* Na6MnTe4 (P63mc), spins alternating (0001) planes: PBEsol a-axis lattice constant 9.987 angstrom, cell parameter along the c axis 7.574 angstrom, crystal density 3.570 g/cm³, mean NN distance 2.910 angstrom [observed: Na6MnTe4 (P63mc): a = 10.14, c = 7.748 Å (diffraction)]
* trigonal NaSbTe₂ (P3m1, No. 156): PBEsol a-axis lattice constant 5.200 angstrom, cell parameter along the c axis 6.510 angstrom, crystal density 4.356 g/cm³, mean NN distance 2.881 angstrom, smallest separation between any sodium atom and another atom 3.003 angstrom [observed: NaSbTe2 (cubic, Fm-3m): density = 5.24 g/cm³ (X-ray density, metastable, quenched)]
* monoclinic ordered Cd₀.₇₅Hg₀.₂₅S₀.₇₅Se₀.₂₅ (Pm, No. 6), -1.5% strain applied along the [001] axis: PBEsol a-axis lattice constant 6.842 angstrom, unit cell dimension b 4.214 angstrom, cell parameter along the c axis 7.132 angstrom, crystal density 5.758 g/cm³, mean NN distance 2.541 angstrom, shortest Hg–neighbor distance in the first coordination shell 2.534 angstrom
* monoclinic TlGa₂AlP₄ (Cm, No. 8), 1.5 GPa: PBEsol a-axis lattice constant 13.03 angstrom, unit cell dimension b 3.920 angstrom, cell parameter along the c axis 6.778 angstrom, crystal density 4.817 g/cm³, mean NN distance 2.365 angstrom, avg. NN distance at the Tl site (4 neighbors) 2.535 angstrom
* orthorhombic LiDyCrO₄ (Pmmn, No. 59): PBE+U a-axis lattice constant 3.731 angstrom, unit cell dimension b 3.862 angstrom, cell parameter along the c axis 10.95 angstrom
* hexagonal LuH₃O₃ (P6₃, No. 173): PBEsol a-axis lattice constant 6.149 angstrom, cell parameter along the c axis 3.420 angstrom, crystal density 6.703 g/cm³, mean NN distance 1.172 angstrom, shortest Lu–neighbor distance in the first coordination shell 2.316 angstrom, longest Lu–X distance (X = first-shell neighbor) 2.783 angstrom
* orthorhombic ordered CeAlGe₀.₅Si₀.₅ (Imm2, No. 44): PBE a-axis lattice constant 4.222 angstrom, unit cell dimension b 4.241 angstrom, cell parameter along the c axis 14.73 angstrom, crystal density 5.477 g/cm³, mean NN distance 2.696 angstrom, shortest Al–neighbor distance in the first coordination shell 2.425 angstrom
* trigonal ordered Sn₀.₁₂₅Ge₀.₂₅Si₀.₆₂₅ (P3m1, No. 156): r2SCAN a-axis lattice constant 3.966 angstrom, cell parameter along the c axis 13.12 angstrom, crystal density 3.759 g/cm³, mean NN distance 2.407 angstrom, shortest Si–neighbor distance in the first coordination shell 2.356 angstrom, longest Si–X distance (X = first-shell neighbor) 2.603 angstrom